Calculated properties

With diffusion Monte Carlo on cohesion (with LDA's fixed nodes, against r2SCAN+rVV10), we obtain for BaSc₂(SeO₃)₄ (P1̄) a cohesive energy correction ΔE_coh from diffusion quantum Monte Carlo of -0.28 eV per atom.

Measurements on Li2O2 (P63/mmc) find an optical gap of 3.0 eV (powder, 295 K, UV/Vis diffuse reflectance). Calculations on hexagonal Li2O2 (P63/mmc) with G0W0 with the Bethe-Salpeter equation (from r2SCAN) yield a computed optical band gap (G0W0-BSE) of 4.18 eV and a lowest G₀W₀-BSE excitation energy at Q = 0 of 4.18 eV.

Calculations on cuprite (Cu₂O) with r2SCAN (remark: the crystal is unstable) yield an energy required to liberate one O₂ molecule of 2.92 eV per molecule.

With r2SCAN+DMFT at 600 K with a fixed double counting, we obtain for L12 FePt3 (Pm-3m) a smaller of the magnetic-ion shares of the valence and conduction band edge states in DMFT, taken as 0 when no gap exists or a wide band sets it of 0.00 %.

Calculations on the (011̄2) face of ZnSn(BO₃)₂ (R3̄) with r2SCAN yield a surface energy per unit area of 1.01 J/m2.

Calculations on the (10-1) surface of YSb3Se6 (P21/m) with r2SCAN+rVV10 (remark: perhaps lowered by a distortion) yield a surface energy per unit area of 0.27 J/m2.

With r2SCAN, we obtain for Ag2MoO4 (Fd-3m) a bulk modulus B of 84 GPa.

Calculations on the (101̄1) face of TmMn₆Sn₆ (P6/mmm) with r2SCAN yield a surface energy per unit area of 0.94 J/m2.

With r2SCAN, we obtain for the (102) face of In₂Sn₃S₇ (P2₁/m) an IP of 5.45 eV.

Calculations on PrEr₃S₆ (P2₁/m) with HSE06 (remark: 4f moments left out) yield a total magnetic moment per atom of 0.00 μ_B/atom.

Calculations on Hf₂TaSi₂ (P4/mbm) with r2SCAN, at 300 K with vibrations yield an equilibrium volume at 300 K (r2SCAN + phonons) of 17.22 Å^3/atom.

Calculations on YScO3 (Ibca) with r2SCAN yield a modulus of elasticity in shear of 74 GPa and a Young's modulus of 192 GPa.

Calculations on Y₃RuGe₂ (Pnma) with PBEsol yield a bulk modulus B of 82 GPa.

With r2SCAN, we obtain for Hf6Co8Be15 (Fm-3m) a crystallographic density Dx of 8.42 g cm⁻³, a ΔE vs. competing phases of 111 meV/atom, an atomisation energy per atom of 4.79 eV per atom and a total density of states (TDOS) at EF of 0.64 per eV per atom.

Calculations on ordered GaSb₀.₅P₀.₅ (P4̄m2) with r2SCAN+rVV10 yield a total magnetic moment per atom of 0.00 μ_B/atom.

Calculations on ordered ScSe₀.₇₅S₀.₂₅ (Cmmm) with r2SCAN yield an average volume per atom of 19.7 Å^3/atom.